Calculated properties

## monoclinic C6H4BrNO3 (space group P2_1/c), at 2 GPa
r2SCAN+rVV10 results
remark: doubtful
hole effective mass mh* harmonically averaged over directions: 1.041 m0

## trigonal HfGeSi2O8 (space group P3)
optB88-vdW results
hole effective mass mh* harmonically averaged over directions: 2.309 m0

## tetragonal CHN (space group I4mm), at 2 GPa
r2SCAN+D3(BJ) results
remark: doubtful
hole effective mass mh* harmonically averaged over directions: 2.113 m0

## tetragonal AgSrTeBr (space group P4/nmm), on the lattice of SrAgTeCl
PBEsol results
hole effective mass mh* harmonically averaged over directions: 0.427 m0
Voigt–Reuss–Hill shear modulus: 15.94 GPa
E_VRH: 43.19 GPa
elastic tensor component C11: 85.45 GPa
elastic tensor component C12: 43.80 GPa

## Ba2MnS3 (space group Pnma)
r2SCAN+rVV10 results
remark: not the ground state
hole effective mass mh* harmonically averaged over directions: 0.781 m0
highest spin magnetic moment among all atomic sites: 4.079 μB
measured: ordered moment 3.38 μB (orthorhombic Pnma, single crystal, for Mn, 4 K, single-crystal neutron diffraction)

## tetragonal Pb2BeMgP4 (space group I-4)
MS0 results
hole effective mass mh* harmonically averaged over directions: 0.201 m0

## Mg3SnSi2O8 (space group C2/m), +2% biaxial strain in the (100) plane, other dimensions held
r2SCAN results
hole effective mass mh* harmonically averaged over directions: 2.483 m0
elastic strain energy: 7.629 meV per atom
mean in-plane stress σ∥ (positive = tensile): 5.206 GPa

## ScY2GaN4 (space group Cmmm)
LAK results
hole effective mass mh* harmonically averaged over directions: 0.393 m0

## anatase (titanium(IV) oxide), +2.25% shear strain between [001] and [110]
GFN1-xTB (tight binding) results
remark: doubtful
hole effective mass mh* harmonically averaged over directions: 1.230 m0
measured: unstrained TiO2 (anatase, I41/amd): hole mass 0.8 m_e (298 K)

## Sn2SeTe (space group Cm), +1% uniaxial strain along [100], other dimensions held
r2SCAN+rVV10 results
hole effective mass mh* harmonically averaged over directions: 0.178 m0
elastic strain energy: 0.460 meV per atom
uniaxial stress (tension positive): 0.525 GPa

## SnPt2S3Se3 (space group P3m1), -1.6% biaxial strain in the (0001) plane
EV93 results
hole effective mass mh* harmonically averaged over directions: 0.592 m0

## rhombohedral W2ZnY2Pb2O12 (space group R-3)
r2SCAN results
hole effective mass mh* harmonically averaged over directions: 0.994 m0